r2SCAN gives a (010)-oriented surface of SnSi3 (Imm2) (hydrogen-terminated film, 6.6 Å thick) a calculated VBM–CBM gap of 0.90 eV.
HSEsol gives a (11-20)-oriented surface of LiLuTe2 (P-3m1) (thickness t = 8.4 Å) a calculated VBM–CBM gap of 2.46 eV.
HSE06 predicts that a (010)-oriented surface of MnP-type IrSi (Pnma) (thickness t = 6.5 Å) has a calculated VBM–CBM gap of 0.00 eV.
PBEsol gives PbSnO3 (R-3c) a calculated VBM–CBM gap of 1.67 eV. In experiments on PbSnO3 (Fd-3m), the band gap is 2.8 eV (powder, UV-vis diffuse reflectance).
SOGGA predicts that a (001)-oriented surface of YNi4As2 (P42/mnm) (thickness t = 9.3 Å) has a calculated VBM–CBM gap of 0.00 eV.
HISS predicts that a two-dimensional crystal of ZrSn4S10 (C2/m) (2-layer) has a calculated VBM–CBM gap of 2.18 eV.
PBEsol gives a (010)-oriented surface of Li3SbO4 (P2/c) (thickness t = 12.2 Å) a calculated VBM–CBM gap of 1.72 eV.
HISS gives NbCoGe (F-43m) a calculated VBM–CBM gap of 1.80 eV.